Calculations on the (02-21) surface of Ba2Mg3ZnP4 (P-3m1) with r2SCAN meta-GGA yield a surface energy per unit area of 0.5 J/m². Calculations on ordered CaMg0.75Cd0.25AsI (#164) with HSE06 hybrid DFT yield a mass density of 3.81 g/cm^3 and a signed distance to the hull of all other phases (positive above) of 4 meV per atom. With r2SCAN meta-GGA, we obtain for the (210) facet of SnV3 (#223) a work function φ of 4.3 eV. In the lab, NaAlO2 (β, Pna21) shows a density of 2.693 g/cm³. Calculations on NaAlO2 (P41212) with r2SCAN+rVV10 yield a mass density of 2.77 g/cm^3, a signed distance to the hull of all other phases (positive above) of 6 meV per atom and a cohesive energy of the solid of 5.48 eV/atom. Calculations on MgBaO2 (#129) with r2SCAN meta-GGA yield a cell volume per atom of 15 Å³ per atom. In the lab, MnSb2O6 (P-31m) shows a saturation moment per atom of 0.5444 μB (powder, in a saturating field, 2.4 K, pulsed-field magnetisation up to 25 T). With r2SCAN meta-GGA, we obtain for MnSb2O6 (#162) a magnetization M of 0.0 μ_B/atom. As measured, ZnS (F-43m) has a band gap of 3.7 eV (295 K, optical transmission). Calculations on zinc-blende ZnS (F-43m) with r2SCAN meta-GGA yield a calculated band gap Eg of 2.7 eV. Calculations on ordered Sn0.5Ge0.5O2 (#141) with r2SCAN+rVV10 yield a mass density of 6.24 g/cm^3, a signed distance to the hull of all other phases (positive above) of 160 meV per atom and a cohesive energy of the solid of 4.92 eV/atom. With r2SCAN meta-GGA, we obtain for GdLa5O8 (#156) a calculated band gap Eg of 0.7 eV. With r2SCAN meta-GGA, we obtain for NiFe4Nb2Zr (#160) a cell volume per atom of 14 Å³ per atom. Calculations on InV3 (#223) (double counting: fixed, bands: pbesol, kelvin: 600) with PBEsol+DMFT at 600 K with a fixed double counting yield a DMFT magnetic-ion character of the band-edge states (lesser of the two edge values, 0 if there is no gap or a broad band defines it) of 0.00 %. Calculations on the (001) facet of MnTa (#129) with r2SCAN meta-GGA yield a work function φ of 3.8 eV. With r2SCAN meta-GGA, we obtain for the (001) surface of Fe4Rh3Ir9 (P4/mmm) a surface energy per unit area of 2.6 J/m². With r2SCAN meta-GGA, we obtain for Mo2Ni3N4 (#10) a mass density of 8.09 g/cm^3, a signed distance to the hull of all other phases (positive above) of 31 meV per atom, a cohesive energy of the solid of 5.19 eV/atom and a N(EF) of 0.25 per eV per atom. With HSEsol, we obtain for SnAu2Cs2 (#43) a calculated lowest direct bandgap of 0.83 eV, a calculated Eg^SOC of 0.71 eV, a mass density of 7.13 g/cm^3 and a signed distance to the hull of all other phases (positive above) of -35 meV per atom. Calculations on TiNi2BaO6 (#8) with r2SCAN+U yield a calculated band gap Eg of 0.8 eV.